Relaxed structures from a DFT study of Ge on Nb's site in LiNbO3 (R3c)

They can include metastable forms and reference structures, such as a clean host or a free molecule. Learned potentials proposed many of the starting structures, and made any amorphous part.

A periodic cell (GeLi16Nb15O48, charge +1), relaxed in r2SCAN with forces of up to 0.32 eV/Å left:
80
Lattice="-5.1376 -8.8986 0 -10.2753 0 0 -5.1376 -2.9662 -9.2559" pbc="T T T"
Li -12.897 -7.414 -9.19
Li -7.674 -7.326 -9.142
Nb -17.664 -10.393 -8.631
Nb -12.812 -10.419 -8.507
Nb -10.282 -5.935 -8.528
Nb -15.387 -5.829 -8.511
O -9.346 -9.909 -8.41
O -14.526 -10.603 -7.68
O -17.197 -8.853 -7.659
O -12.203 -8.824 -7.694
O -6.788 -6.106 -7.668
O -9.581 -4.393 -7.654
O -9.25 -7.259 -7.648
O -14.419 -7.221 -7.647
O -11.947 -6.089 -7.635
O -14.793 -4.214 -7.581
O -11.877 -2.908 -7.598
O -6.597 -2.773 -7.543
Li -7.683 -4.463 -6.964
Li -15.344 -8.876 -6.897
Li -10.31 -8.883 -6.938
Li -12.917 -4.421 -6.85
Nb -12.843 -7.414 -6.232
Nb -7.695 -7.413 -6.212
Nb -10.284 -2.989 -6.209
Ge -5.223 -3.127 -6.132
O -10.828 -10.405 -5.47
O -13.845 -8.782 -5.36
O -8.648 -8.816 -5.378
O -11.163 -7.654 -5.383
O -8.412 -5.893 -5.352
O -13.83 -3.193 -5.359
O -16.085 -10.35 -5.343
O -16.294 -7.597 -5.326
O -13.531 -5.897 -5.32
O -6.147 -4.419 -5.327
O -11.265 -4.334 -5.318
O -8.566 -3.122 -5.343
Li -12.752 -10.334 -4.722
Li -15.398 -5.972 -4.703
Li -12.874 -1.552 -4.659
Li -10.306 -5.997 -4.635
Nb -10.24 -8.977 -3.98
Nb -7.7 -4.375 -4.007
Nb -15.409 -8.91 -3.897
Nb -12.9 -4.419 -3.934
O -11.943 -9.166 -3.113
O -9.639 -7.403 -3.069
O -9.396 -4.615 -3.059
O -6.812 -9.1 -3.038
O -14.732 -7.371 -2.98
O -6.821 -5.865 -3.038
O -11.895 -5.793 -3.024
O -6.995 -2.965 -3.007
O -12.158 -2.913 -3.043
O -9.274 -1.371 -3.02
O -4.127 -1.388 -3.016
O -4.24 -4.692 -2.921
Li -12.783 -7.482 -2.487
Li -7.806 -7.513 -2.296
Li -10.281 -2.922 -2.285
Li -5.108 -2.961 -2.248
Nb -5.406 -5.924 -1.724
Nb -10.226 -5.819 -1.689
Nb -7.686 -1.473 -1.607
Nb -2.554 -1.513 -1.604
O -11.262 -7.303 -0.797
O -6.224 -7.341 -0.772
O -8.359 -8.877 -0.695
O -13.457 -8.84 -0.711
O -8.644 -6.14 -0.717
O -10.937 -4.376 -0.694
O -5.877 -4.407 -0.704
O -3.554 -2.868 -0.716
O -8.694 -2.812 -0.683
O -6.002 -1.669 -0.728
O -11.144 -1.649 -0.712
O -3.731 -6.198 -0.378
Li -15.363 -8.826 -0.003
Li -5.015 -0.076 -0.037

A periodic cell (GeLi16Nb15O48, charge +1), relaxed in r2SCAN with forces of up to 0.21 eV/Å left:
80
Lattice="-5.1376 -8.8986 0 -10.2753 0 0 -5.1376 -2.9662 -9.2559" pbc="T T T"
Li -10.212 -11.806 -9.142
Nb -10.283 -5.884 -8.562
Nb -17.989 -10.389 -8.515
Nb -12.788 -10.402 -8.492
Nb -15.393 -5.951 -8.507
O -14.481 -10.562 -7.657
O -17.315 -8.83 -7.657
O -9.255 -7.258 -7.725
O -11.947 -6.105 -7.675
O -6.802 -6.082 -7.68
O -9.56 -4.383 -7.663
O -11.803 -2.837 -7.698
O -12.107 -8.852 -7.638
O -14.429 -7.356 -7.648
O -14.738 -4.405 -7.596
O -9.351 -10.653 -7.522
O -6.597 -2.767 -7.474
Li -10.189 -8.881 -7.062
Li -15.466 -8.959 -6.93
Li -12.813 -4.399 -6.913
Li -7.644 -4.416 -6.862
Nb -12.933 -7.434 -6.272
Ge -5.054 -3.126 -6.331
Nb -7.718 -7.393 -6.245
Nb -10.256 -2.96 -6.235
O -13.726 -3.279 -5.455
O -16.112 -10.312 -5.375
O -8.749 -8.729 -5.378
O -11.157 -7.558 -5.394
O -8.392 -5.851 -5.373
O -11.268 -4.299 -5.357
O -6.09 -4.318 -5.358
O -13.831 -8.799 -5.322
O -16.32 -7.599 -5.349
O -13.523 -5.952 -5.308
O -8.602 -3.127 -5.327
O -5.629 -1.678 -5.074
Li -7.824 -10.436 -4.82
Li -5.154 -5.918 -4.613
Li -10.248 -5.738 -4.588
Li -7.767 -1.532 -4.518
Nb -10.396 -8.638 -4.011
Nb -12.898 -4.401 -3.961
Nb -7.598 -4.441 -3.976
Nb -15.474 -8.902 -3.92
O -4.747 -1.695 -3.855
O -6.93 -9.108 -3.059
O -11.813 -5.748 -3.062
O -9.327 -4.678 -3.054
O -11.982 -9.008 -3.048
O -14.771 -7.394 -3.02
O -6.704 -5.828 -3.023
O -4.245 -4.671 -3.024
O -7.09 -2.894 -3.001
O -12.263 -2.829 -3.047
O -9.323 -1.35 -3.024
O -9.53 -7.404 -2.945
Li -10.208 -3.038 -2.415
Li -12.851 -7.333 -2.27
Li -5.212 -3.041 -2.325
Li -7.693 -7.402 -2.236
Nb -10.254 -5.867 -1.59
Nb -5.154 -5.943 -1.593
Nb -7.723 -1.457 -1.588
Nb -2.399 -1.466 -1.532
O -3.594 -2.77 -0.835
O -6.023 -1.621 -0.755
O -8.362 -8.856 -0.706
O -13.538 -8.822 -0.694
O -6.128 -7.323 -0.692
O -11.279 -7.23 -0.725
O -13.766 -6.126 -0.685
O -8.603 -6.11 -0.662
O -5.816 -4.381 -0.739
O -10.958 -4.306 -0.737
O -8.69 -2.816 -0.677
O -11.082 -1.577 -0.632
Li -10.262 -8.833 0
Li -7.667 -4.453 -0.042
Li -2.604 -4.445 -0.021
